Computed values

When unstrained GaAs (zincblende, F-43m) is measured, the band gap is 1.42 eV (300 K, spectroscopic ellipsometry). zinc-blende GaAs [F-43m, #216] (under uniaxial strain of +2% in the [110] direction) was studied in PBEsol0, where its theoretical minimum vertical band gap equals 1.334 eV.
Within HSE06@PBE, trigonal ordered Ge0.25Si0.75O2 [P3, #143] (under an applied pressure of 1.5 GPa) is found to have a theoretical minimum vertical band gap of 6.864 eV.